Computed values

CaZn2P2 [P-3m1, No. 164] / AM05 / unit-cell parameter a: 3.986 Å / c-axis length: 6.723 Å; vs experiment: a = 4.038, c = 6.836 Å (diffraction)
Cs2HgSe2 [Pbam, No. 55] / HSEsol / unit-cell parameter a: 8.213 Å / b-axis lattice constant: 10.335 Å / c-axis length: 4.716 Å; vs experiment: a = 8.185, b = 10.33, c = 4.711 Å (100 K, diffraction, on the paper's own axes)
rutile-type manganese difluoride / PBE+U / unit-cell parameter a: 4.986 Å / c-axis length: 3.364 Å; vs experiment: a = 4.87, c = 3.28 Å (rutile)
ε-tellurium tetraiodide / r2SCAN+rVV10 / unit-cell parameter a: 16.895 Å / c-axis length: 11.790 Å; vs experiment: a = 16.12, c = 11.2 Å (tetragonal, X-ray diffraction)
Na2ZnSn2S6 [Fdd2] / DFT (PBE) / unit-cell parameter a: 13.162 Å / b-axis lattice constant: 24.016 Å / c-axis length: 7.414 Å; vs experiment: a = 12.951, b = 23.58, c = 7.285 Å (293 K, diffraction, on the paper's own axes)
cubic strontium fluoride / revPBE+D3 / unit-cell parameter a: 5.859 Å; vs experiment: a = 5.8 Å
brown phase BaNd2CuO5 / HSE06 hybrid DFT / unit-cell parameter a: 6.709 Å / c-axis length: 5.823 Å; vs experiment: a = 6.695, c = 5.819 Å (diffraction)
Pb2V2O5(SeO3)2 [P-1, No. 2] / revTPSS / unit-cell parameter a: 6.866 Å / b-axis lattice constant: 7.195 Å / c-axis length: 9.868 Å / lattice angle α: 96.60 deg / β: 93.61 deg / unit-cell parameter γ: 95.68 deg